Computed values

1. Ga8Mn9S20 (space group #156): DFT-HSE06 calculated smallest valence-to-conduction band separation at the same k-point 1.30 eV
2. AlNi2NaO6 (space group #12): r²SCAN+U+rVV10 calculated smallest valence-to-conduction band separation at the same k-point 2.26 eV
3. HfK2Si3O9 (space group #176): DFT-HSE06 calculated smallest valence-to-conduction band separation at the same k-point 6.85 eV
4. NaLa2TaO6 (space group P21/c): DFT-HSE06 calculated smallest valence-to-conduction band separation at the same k-point 5.91 eV, calculated Eg^SOC 5.73 eV, ρ_calc 6.89 g/cc, energy above the convex hull of competing phases -2 meV/atom
5. Al2GaZnSiN5 (space group #4): DFT-HSE06 calculated smallest valence-to-conduction band separation at the same k-point 4.64 eV, calculated Eg^SOC 4.61 eV, energy above the convex hull of competing phases 15 meV/atom
6. Al3Be2PN6 (space group #157): DFT-HSE06 calculated smallest valence-to-conduction band separation at the same k-point 6.42 eV
7. ordered Na0.75Li0.25BeSb (space group #164): HSE06+D3 calculated smallest valence-to-conduction band separation at the same k-point 2.15 eV, calculated Eg^SOC 0.58 eV, ρ_calc 4.23 g/cc, energy above the convex hull of competing phases 49 meV/atom
8. AlLaSrGeO6 (space group #129): DFT-HSE06 calculated smallest valence-to-conduction band separation at the same k-point 5.16 eV, calculated Eg^SOC 5.15 eV
9. Tb2Te2S (space group #166): HSE06+D3 (remark: 4f levels left out) calculated smallest valence-to-conduction band separation at the same k-point 1.32 eV, calculated Eg^SOC 0.48 eV
10. Al2Be3ZnAg2Te8 (space group #1): DFT-HSE06 calculated smallest valence-to-conduction band separation at the same k-point 2.36 eV
11. MgKB3O6 (space group #20): DFT-HSE06 calculated smallest valence-to-conduction band separation at the same k-point 6.15 eV
12. B2AsP (space group #26): DFT-HSE06 calculated smallest valence-to-conduction band separation at the same k-point 1.77 eV, calculated Eg^SOC 1.47 eV
13. Sc2BiSbO8 (space group #44): r²SCAN+rVV10 calculated smallest valence-to-conduction band separation at the same k-point 0.81 eV
14. chalcopyrite In0.5Al0.5As (space group #122): DFT-HSE06 calculated smallest valence-to-conduction band separation at the same k-point 1.64 eV, calculated Eg^SOC 1.54 eV
15. ordered CaHf0.5Ti0.5O3 (space group #146): DFT-HSE06 calculated smallest valence-to-conduction band separation at the same k-point 5.05 eV
16. TiN4O12 (space group #14): DFT-HSE06 calculated smallest valence-to-conduction band separation at the same k-point 4.72 eV
17. Cu2Se (space group #2): DFT-HSE06 calculated smallest valence-to-conduction band separation at the same k-point 0.89 eV; vs observed: Cu2Se (fluorite, Fm-3m): band gap = 1.2 eV (300 K, direct, uncertain)
18. LiGeSeS (space group P1): DFT-HSE06 calculated smallest valence-to-conduction band separation at the same k-point 2.36 eV, calculated Eg^SOC 2.35 eV
19. ordered CdSn0.5Si0.5As2 (space group #82): r²SCANh calculated smallest valence-to-conduction band separation at the same k-point 1.00 eV, calculated Eg^SOC 0.93 eV, ρ_calc 5.38 g/cc, energy above the convex hull of competing phases 3 meV/atom
20. Sr2CaO3 (space group P-3m1): DFT-HSE06 calculated smallest valence-to-conduction band separation at the same k-point 5.05 eV, calculated Eg^SOC 4.85 eV
21. TlNaF4 (space group #141): r²SCAN+rVV10 calculated smallest valence-to-conduction band separation at the same k-point 2.81 eV
22. Na2HfNbSi2O12P (space group #9): DFT-HSE06 calculated smallest valence-to-conduction band separation at the same k-point 4.60 eV, calculated Eg^SOC 4.57 eV
23. Cu3PSe4 (space group #31): DFT-r2SCAN calculated smallest valence-to-conduction band separation at the same k-point 0.34 eV, calculated Eg^SOC 0.31 eV; vs observed: band gap = 1.35 eV (optical band gap)
24. Sn4GaI6Br3Cl4 (space group #147): HSE06+D3 calculated smallest valence-to-conduction band separation at the same k-point 2.60 eV, calculated Eg^SOC 2.50 eV, ρ_calc 4.14 g/cc, energy above the convex hull of competing phases 63 meV/atom
25. Hf2KN3 (space group #164): DFT-r2SCAN calculated smallest valence-to-conduction band separation at the same k-point 2.82 eV
26. Ta5Sr9TeO24 (space group #1): DFT-HSE06 calculated smallest valence-to-conduction band separation at the same k-point 3.99 eV, ρ_calc 5.99 g/cc
27. K3SbO3 (space group #198): DFT-HSE06 calculated smallest valence-to-conduction band separation at the same k-point 4.48 eV, calculated Eg^SOC 4.46 eV
28. V3Al2Ag3O12 (space group #230): DFT-HSE06 calculated smallest valence-to-conduction band separation at the same k-point 3.49 eV
29. BeHgTe2 (space group #122): DFT-HSE06 calculated smallest valence-to-conduction band separation at the same k-point 1.63 eV, calculated Eg^SOC 1.37 eV
30. WYbO4 (space group #60): DFT-r2SCAN calculated smallest valence-to-conduction band separation at the same k-point 0.15 eV
31. BeCa2N2 (space group #72): DFT-HSE06 calculated smallest valence-to-conduction band separation at the same k-point 2.77 eV
32. Cd(OH)2 (space group P-3m1): DFT-HSE06 calculated smallest valence-to-conduction band separation at the same k-point 3.83 eV